Task: estimate the r2SCAN+rVV10 result for AgSbSe$_3$ in No. 62.
Answer: ΔH$_f$ -0.1 eV per atom

Q: What does the study of doping limits (r2SCAN, against HSE06's band edges) give for AgZn$_2$InTe$_4$ in No. 82?
A: The p-type pinning energy relative to the VBM is 0.23 eV and the n-type Fermi-level pinning position below the conduction band edge is 0.172 eV.

Task: estimate the r2SCAN result for Ca2ScNbO6 in P21/c.
Answer: magnetic moment 0.0 Bohr magnetons per atom

Q: What does HSE06 give for Ba(SCN)Cl in No. 11?
A: The calculated band gap is 5.3 eV.

Q: What does HSE06 give for a neutral V$_{O}$ center in La$_4$Al$_2$O$_9$ in No. 14?
A: The change in net spin moment caused by a single vacancy is 0.00 μB.

Q: What does r2SCAN give for HfTa$_5$Nb$_6$ in No. 71?
A: The magnetic moment is 0.0 Bohr magnetons per atom.

Q: What does HSEsol give for RbAg3Cu4Al8Te16 in I-4?
A: The magnetic moment is 0.0 Bohr magnetons per atom.

Task: estimate the HSEsol result for PbHg$_7$Zn$_{24}$Se$_{32}$ in No. 8.
Answer: magnetic moment 0.0 Bohr magnetons per atom

Q: What does r2SCAN give for the (110) surface of HfCoPb in F-43m (no spin)?
A: The surface energy is 1.5 J m-2.

Q: What does r2SCAN, with HSE06's ε∞ give for Ca$_{24}$Ru$_5$VO$_{36}$ in No. 147?
A: The static ε$_r$ is 17.

Q: What does r2SCAN give for Ti$_3$Ir$_2$In$_3$ in No. 189?
A: The ΔH$_f$ is -0.6 eV per atom.

Q: What does r2SCAN give for Mg$_2$Rh$_5$GeB$_2$ in No. 127?
A: The density is 8.62 g/cm³, the decomposition energy (negative if stable) is -102 meV/atom, the crystal binding energy relative to isolated atoms is 5.37 eV per atom and the total density of states (TDOS) at E$_F$ is 0.19 per eV per atom.

Q: What does RPBE give for Pd$_8$Au$_2$Tl in No. 12?
A: The RPBE adsorption energy of H is -0.49 eV, the RPBE adsorption energy of S is -1.268 eV and the ΔE_H* − ΔE_S* (RPBE) is 0.78 eV.

Q: What does HSE06 give for monoclinic GeAs in C2/m?
A: The calculated E$_g$^dir is 1.02 eV and the calculated fundamental gap including spin–orbit effects is 1.01 eV.
In experiments on it, the band gap is 0.8 eV (monoclinic layered, single crystal, 77 K, scanning tunnelling spectroscopy).

Q: What does HSE06 give for pyrite-type SnO2 in Pa-3?
A: The ΔH$_f$ is -1.6 eV per atom.
In experiments on SnO2 (tetragonal, P42/mnm), the formation enthalpy is -580.7 kJ/mol, or -2.006 eV/atom (298 K).

Task: estimate the RPA, on RPBE's structures result for the (31-1) surface of Ti2V2C3 in C2/m.
Answer: CO adsorption energy (RPA) -1.41 eV

Task: estimate the r2SCAN result for Ni8As2P in C2/m.
Answer: mean atomic volume 11 Å^3/atom

Task: estimate the LDA result for the Ba$_3$O(021) surface in No. 67.
Answer: work function φ 2.5 eV

Q: What does r2SCAN give for RbNb$_4$O$_6$ in No. 123?
A: The bulk modulus is 197 GPa.

Task: estimate the r2SCAN result for SrAuAs in No. 194.
Answer: bulk modulus 63 GPa

Q: What does HSEsol give for Cd16Zn7SnSe16S8 in P1 (no spin)?
A: The ΔH$_f$ is -0.7 eV per atom.

Q: What does r2SCAN give for U3Co2Si7 in Cmmm?
A: The energy cost of the most favourable interchange of two atoms of different species is 1.88 eV.

Q: What does PBEsol give for LiCr$_2$B$_6$ in No. 191?
A: The largest local moment is 1.07 μB, the saturation magnetization is 0.00 T, the magnitude of the spin polarization at the Fermi level is 0.00 % and the energy of the lowest non-ferromagnetic order relative to the ferromagnetic state is -55 meV per magnetic atom.

Task: estimate the r2SCAN+rVV10 result for the Mg$_2$HgCdSe$_4$(110) surface in No. 121.
Answer: surface energy 0.5 J m-2